DFT results

crystal, space group, system, observed, method, remark, result
t-Se, -, -0.5% biaxial strain in the (0001) plane, -, PBE+D3(BJ), -, strain component in the direction normal to (0001) 0.275 %
monoclinic Fe2PtNi, "C2/m, #12", -, -, RPBE, doubtful: it includes the strain energy of another functional's geometry, E_f -0.09 eV per atom
pyrite-type PtAs2, -, -, volume 17.71 Å³/atom (diffraction), SevenNet-l3i5 (machine-learned potential), -, average volume per atom 18.6 Å³/atom
monoclinic ordered Ge0.1Si0.9, "Cm, #8", "+2% uniaxial strain along [010], other dimensions held", -, DFT-PBE, -, theoretical E_g (direct) 0.977 eV
bcc W, -, -, volume 15.85 Å³/atom (diffraction), DFT (LDA), -, average volume per atom 15.4 Å³/atom
cubic SrHfO3, Pm-3m, -, -, DFT (LDA), -, average volume per atom 13.4 Å³/atom
trigonal Hf2InS3, "P-3m1, #164", -, -, DFT-PBEsol, -, theoretical bandgap 0.00 eV
orthorhombic Pb2HfTiO6, "Pmm2, #25", -, -, MACE-MPA-0+D3(BJ) (machine-learned potential), -, E_f -2.65 eV per atom
B2NAs, C2/m, -1% biaxial strain in the (001) plane, -, rVV10, -, longest N–neighbour distance in the first coordination sphere 1.525 Å; strain component in the direction normal to (001) 0.282 %
ScBiSb2Te6, -, nanosheet, -, DFT-PBEsol, doubtful, conduction band minimum below the vacuum level 4.03 eV
tetragonal Ba2ZrHfO6, "P4/mmm, #123", -, -, SevenNet-0 (machine-learned potential), -, E_f -3.35 eV per atom
monoclinic Ti2V2Si3Ge, "Pm, #6", +1% uniaxial strain along [010], -, DFT-r2SCAN, -, DOS near E_F (about ±0.2 eV) 0.638 states/eV per atom; total energy per atom referenced to zero strain 0.869 meV atom⁻¹; uniaxial tensile stress (negative in compression) 1.925 GPa
orthorhombic FeCo3, "Cmmm, #65", "+2.4% biaxial strain in the (001) plane, other dimensions held", -, DFT (LDA), -, theoretical bandgap 0.00 eV
WNbS4, P21/m, at 6 GPa, -, PBE+D3(BJ), -, DOS near E_F (about ±0.4 eV) 0.357 states/eV per atom
quartz (SiO2), "P3221, #154", -, volume 12.54 Å³/atom (diffraction), DFT (LDA), -, average volume per atom 11.8 Å³/atom
carobbiite (KF), -, -, volume 19.11 Å³/atom (diffraction), SCAN, -, average volume per atom 18.4 Å³/atom
trigonal Si3As4, "P31c, #159", -1.2% biaxial strain in the (0001) plane, -, DFT-PBEsol, -, strain component in the direction normal to (0001) 0.702 %
Pb3ZrNb2O9, Cmm2, -, -, DFT-PBE, -, average volume per atom 14.0 Å³/atom
monoclinic Al2GaP3, "Cc, #9", -, -, PET-OMat-S (machine-learned potential), -, E_f -0.56 eV per atom
rhombohedral HfZr3CN3, "R3m, #160", -, -, DFT-r2SCAN, -, DOS near E_F (about ±0.2 eV) 0.299 states/eV per atom
SnSSe, P1, -, -, PET-OMat-S (machine-learned potential), -, average volume per atom 32.8 Å³/atom
CuBr, -, sheet, -, revTPSS, -, conduction band minimum below the vacuum level 3.50 eV
trigonal Ag6TeSe5, "P3m1, #156", "+1.5% uniaxial strain along [0001], other dimensions held", -, DFT-PBEsol, -, mean nearest-neighbour distance 2.543 Å; shortest Ag–X distance (X in the first shell) 2.551 Å; longest Ag–neighbour distance in the first coordination sphere 2.726 Å
orthorhombic MoWO5, "Pmma, #51", -, -, DFT-PBE, -, E_f -1.96 eV per atom
La3AlC, Pm-3m, -1.5% biaxial strain in the (001) plane, -, PBE+D3(BJ), -, average volume per atom 27.1 Å³/atom
MoZrS4, -, nanosheet, -, DFT-PBE, doubtful, DOS near E_F (about ±0.2 eV) 0.614 states/eV per atom
zinc-blende InN, -, -, InN (P63mc): volume 15.39 Å³/atom (diffraction), DFT (LDA), -, average volume per atom 15.0 Å³/atom
monoclinic Pb6SSe2Te3, "C2, #5", "+2.4% biaxial strain in the (100) plane, other dimensions held", -, DFT-PBE, -, mean nearest-neighbour distance 3.017 Å; shortest Pb–X distance (X in the first shell) 2.841 Å; longest Pb–neighbour distance in the first coordination sphere 3.625 Å
trigonal ordered SnS0.5Se1.5, "P-3m1, #164", +3% biaxial strain in the (0001) plane, -, PBE+D3(BJ), -, strain component in the direction normal to (0001) -3.702 %
rhombohedral ordered Cd0.5Zn0.5Se, "R3m, #160", -, -, DFT-PBEsol, doubtful, average ε_∞ 8.180; directionally averaged long-wavelength refractive index 2.860
cubic GeSnO3, "Pm-3m, #221", -, -, DFT-PBE, -, theoretical E_g (direct) 2.444 eV
EuAl2Si2, P-3m1, "+1.5% uniaxial strain along [0001], other dimensions held", -, DFT-r2SCAN, -, maximum local spin moment 6.472 Bohr magnetons